First-principles data

rhombohedral AlInO₃ (112̄0) [R3m], d_slab = 11.5 Å; r2SCAN meta-GGA; VBM depth below vacuum: 6.67 eV
GaAlAsSb [R3m], (11-20) surface, 4.2 Å film; AM05; VBM depth below vacuum: 5.08 eV
sanmartinite (zinc tungsten oxide), (001) face, d_slab = 10.0 Å; HSE06@PBE; VBM depth below vacuum: 9.01 eV
monoclinic Sb₄Se₃Te₃ [Pm], two-dimensional structure, 1L; DFT-LDA; VBM depth below vacuum: 4.86 eV
chalcopyrite CuInSe2 [I-42d], (110) surface, 4.1 Å film; GGA-PBE; VBM depth below vacuum: 5.30 eV [experiment: CuInSe2 (I-42d): ionisation energy = 5.65 eV (single crystal, (011) face, photoelectron spectroscopy)]
alpha-GeTe [R3m], (11-20) surface, 16.9 Å film; HSE06@PBE; VBM depth below vacuum: 4.96 eV
TiGeO4 [Cmmm], (010) surface, 13.0 Å film; BLYP; VBM depth below vacuum: 7.41 eV
tetragonal zinc orthogermanate (110) [I4̄2d], d_slab = 5.0 Å; HSE06@PBE; VBM depth below vacuum: 9.35 eV
monoclinic MoWS₂Se₂ [Pm], two-dimensional structure, 1L; r²SCAN+D3(BJ) (remark: doubtful); VBM depth below vacuum: 6.09 eV
rhombohedral Ga₂In₃P₄As (112̄0) [R3m], d_slab = 8.2 Å; DFT-LDA; VBM depth below vacuum: 5.28 eV
monoclinic TiSiN₂O (010) [Cc], d_slab = 5.8 Å; GGA-PBEsol; VBM depth below vacuum: 5.26 eV
MgCd4Se5 [I-4m2], (100) surface, 4.3 Å film; PBE+D3(BJ); VBM depth below vacuum: 5.72 eV